Mg2PtIn in P63/mmc / DFT-r2SCAN (remark: metallic, and in good metals electrons carry most of the heat) / Pugh's ductility index (B/G): 2.58 / longitudinal elastic wave velocity (vl): 4.22 km/s / transverse sound velocity: 2.13 km/s / mean acoustic wave velocity: 2.39 km/s / TD: 264 K / κph,min: 0.65 W/m·K
Ca-Au-Al compound CaAu8Al4 in I4/mmm / DFT-r2SCAN (remark: metallic, and in good metals electrons carry most of the heat) / Pugh's ductility index (B/G): 3.73 / longitudinal elastic wave velocity (vl): 3.49 km/s / transverse sound velocity: 1.55 km/s / mean acoustic wave velocity: 1.75 km/s / TD: 200 K / κph,min: 0.54 W/m·K
Mg-Rh-Zn-In compound MgRh4Zn2In in P4/mmm / DFT-r2SCAN (remark: metallic, and in good metals electrons carry most of the heat) / Pugh's ductility index (B/G): 2.20 / longitudinal elastic wave velocity (vl): 5.27 km/s / transverse sound velocity: 2.80 km/s / mean acoustic wave velocity: 3.13 km/s / TD: 383 K / κph,min: 1.0 W/m·K
nickel gallium germanide (Ni5Ga3Ge2) in Cmcm / DFT-r2SCAN (remark: metallic, and in good metals electrons carry most of the heat) / Pugh's ductility index (B/G): 2.05 / longitudinal elastic wave velocity (vl): 5.64 km/s / transverse sound velocity: 3.07 km/s / mean acoustic wave velocity: 3.42 km/s / TD: 436 K / κph,min: 1.2 W/m·K
LiMgVO4 in Cmcm / DFT-r2SCAN / Pugh's ductility index (B/G): 1.72 / longitudinal elastic wave velocity (vl): 7.56 km/s / transverse sound velocity: 4.33 km/s / mean acoustic wave velocity: 4.81 km/s / TD: 649 K / κph,min: 1.9 W/m·K
WSeS in P-6m2 / r2SCAN+rVV10 / Pugh's ductility index (B/G): 1.38 / longitudinal elastic wave velocity (vl): 3.62 km/s / transverse sound velocity: 2.20 km/s / mean acoustic wave velocity: 2.43 km/s / TD: 269 K / κph,min: 0.62 W/m·K
Bi3La6SbAs2 in C2/m / r2SCAN+rVV10 (remark: metallic, and in good metals electrons carry most of the heat) / Pugh's ductility index (B/G): 1.70 / longitudinal elastic wave velocity (vl): 3.85 km/s / transverse sound velocity: 2.21 km/s / mean acoustic wave velocity: 2.45 km/s / TD: 226 K / κph,min: 0.44 W/m·K
strontium copper antimonide (SrCuSb) in P63/mmc / r2SCAN+rVV10 / Pugh's ductility index (B/G): 1.40 / longitudinal elastic wave velocity (vl): 4.30 km/s / transverse sound velocity: 2.60 km/s / mean acoustic wave velocity: 2.88 km/s / TD: 290 K / κph,min: 0.61 W/m·K; vs lab value: longitudinal speed of sound 4.237 km/s (polycrystal, 295 K, ultrasonic pulse), transverse speed of sound 2.5 km/s (polycrystal, 295 K, ultrasonic pulse), mean speed of sound 2.8 km/s (polycrystal, 99% dense, 295 K, sing-around ultrasonics), Debye temperature 279 K (polycrystal, from elastic constants, from room-temperature ultrasonic sound velocities)
barium silver arsenide (Ba8AgAs5) in I-4 / r2SCAN+rVV10 / Pugh's ductility index (B/G): 1.66 / longitudinal elastic wave velocity (vl): 3.26 km/s / transverse sound velocity: 1.89 km/s / mean acoustic wave velocity: 2.09 km/s / TD: 190 K / κph,min: 0.36 W/m·K
nickel indium fluoride (NiInF6) in P-1 / r2SCAN+U / Pugh's ductility index (B/G): 1.23 / longitudinal elastic wave velocity (vl): 4.08 km/s / transverse sound velocity: 2.54 km/s / mean acoustic wave velocity: 2.80 km/s / TD: 361 K / κph,min: 0.95 W/m·K
V-Ru-Ir compound VRuIr2 in P4/mmm / DFT-r2SCAN (remark: metallic, and in good metals electrons carry most of the heat) / Pugh's ductility index (B/G): 1.70 / longitudinal elastic wave velocity (vl): 6.05 km/s / transverse sound velocity: 3.48 km/s / mean acoustic wave velocity: 3.86 km/s / TD: 481 K / κph,min: 1.3 W/m·K
Hf-V-Al compound Hf2V3Al in R-3m / DFT-r2SCAN (remark: metallic, and in good metals electrons carry most of the heat) / Pugh's ductility index (B/G): 2.08 / longitudinal elastic wave velocity (vl): 4.60 km/s / transverse sound velocity: 2.49 km/s / mean acoustic wave velocity: 2.78 km/s / TD: 321 K / κph,min: 0.81 W/m·K
bismuth indium molybdenum oxide (BiInMoO6) in P-31c / DFT-r2SCAN / Pugh's ductility index (B/G): 2.38 / longitudinal elastic wave velocity (vl): 5.45 km/s / transverse sound velocity: 2.83 km/s / mean acoustic wave velocity: 3.17 km/s / TD: 395 K / κph,min: 1.1 W/m·K
barium lanthanum telluride (Ba2LaTe3) in P-3m1 / r2SCAN+rVV10 (remark: metallic, and in good metals electrons carry most of the heat) / Pugh's ductility index (B/G): 1.83 / longitudinal elastic wave velocity (vl): 3.54 km/s / transverse sound velocity: 1.99 km/s / mean acoustic wave velocity: 2.21 km/s / TD: 194 K / κph,min: 0.36 W/m·K
magnesium nickel ruthenium germanide (MgNiRuGe) in F-43m / DFT-r2SCAN (remark: metallic, and in good metals electrons carry most of the heat) / Pugh's ductility index (B/G): 2.69 / longitudinal elastic wave velocity (vl): 5.62 km/s / transverse sound velocity: 2.80 km/s / mean acoustic wave velocity: 3.14 km/s / TD: 396 K / κph,min: 1.1 W/m·K
Sc-Zn-Ga compound Sc2Zn3Ga3 in Pmmm / DFT-r2SCAN (remark: metallic, and in good metals electrons carry most of the heat) / Pugh's ductility index (B/G): 1.44 / longitudinal elastic wave velocity (vl): 5.24 km/s / transverse sound velocity: 3.14 km/s / mean acoustic wave velocity: 3.48 km/s / TD: 407 K / κph,min: 0.99 W/m·K
Sc-Mg-Pd compound Sc2MgPd2 in P4/mbm / DFT-r2SCAN (remark: metallic, and in good metals electrons carry most of the heat) / Pugh's ductility index (B/G): 5.51 / longitudinal elastic wave velocity (vl): 4.56 km/s / transverse sound velocity: 1.74 km/s / mean acoustic wave velocity: 1.98 km/s / TD: 220 K / κph,min: 0.63 W/m·K
Co8Ni3 in C2/m / DFT-r2SCAN (remark: metallic, and in good metals electrons carry most of the heat) / Pugh's ductility index (B/G): 2.22 / longitudinal elastic wave velocity (vl): 6.20 km/s / transverse sound velocity: 3.29 km/s / mean acoustic wave velocity: 3.67 km/s / TD: 497 K / κph,min: 1.5 W/m·K
Ba-Ag-Ga compound Ba4Ag3Ga in Pmm2 / DFT-r2SCAN (remark: metallic, and in good metals electrons carry most of the heat) / Pugh's ductility index (B/G): 2.44 / longitudinal elastic wave velocity (vl): 2.58 km/s / transverse sound velocity: 1.33 km/s / mean acoustic wave velocity: 1.49 km/s / TD: 134 K / κph,min: 0.27 W/m·K
magnesium zirconium nitride (MgZr5N6) in C2/m / DFT-r2SCAN (remark: metallic, and in good metals electrons carry most of the heat) / Pugh's ductility index (B/G): 1.49 / longitudinal elastic wave velocity (vl): 8.37 km/s / transverse sound velocity: 4.98 km/s / mean acoustic wave velocity: 5.52 km/s / TD: 721 K / κph,min: 2.0 W/m·K
Sr-La-In compound Sr3LaIn4 in P4/mmm / DFT-r2SCAN (remark: metallic, and in good metals electrons carry most of the heat) / Pugh's ductility index (B/G): 1.75 / longitudinal elastic wave velocity (vl): 3.34 km/s / transverse sound velocity: 1.90 km/s / mean acoustic wave velocity: 2.12 km/s / TD: 197 K / κph,min: 0.39 W/m·K
CaCoP2O8 in C2/m / r2SCAN+U (remark: metallic, and in good metals electrons carry most of the heat) / Pugh's ductility index (B/G): 1.69 / longitudinal elastic wave velocity (vl): 5.81 km/s / transverse sound velocity: 3.34 km/s / mean acoustic wave velocity: 3.71 km/s / TD: 483 K / κph,min: 1.3 W/m·K
NdCrAsO in P4/nmm / DFT-r2SCAN (remark: metallic, and in good metals electrons carry most of the heat) / Pugh's ductility index (B/G): 2.08 / longitudinal elastic wave velocity (vl): 4.52 km/s / transverse sound velocity: 2.45 km/s / mean acoustic wave velocity: 2.73 km/s / TD: 310 K / κph,min: 0.76 W/m·K
Ti-Ru-Rh-In compound TiRuRhIn in F-43m / DFT-r2SCAN (remark: metallic, and in good metals electrons carry most of the heat) / Pugh's ductility index (B/G): 2.10 / longitudinal elastic wave velocity (vl): 5.84 km/s / transverse sound velocity: 3.15 km/s / mean acoustic wave velocity: 3.52 km/s / TD: 421 K / κph,min: 1.1 W/m·K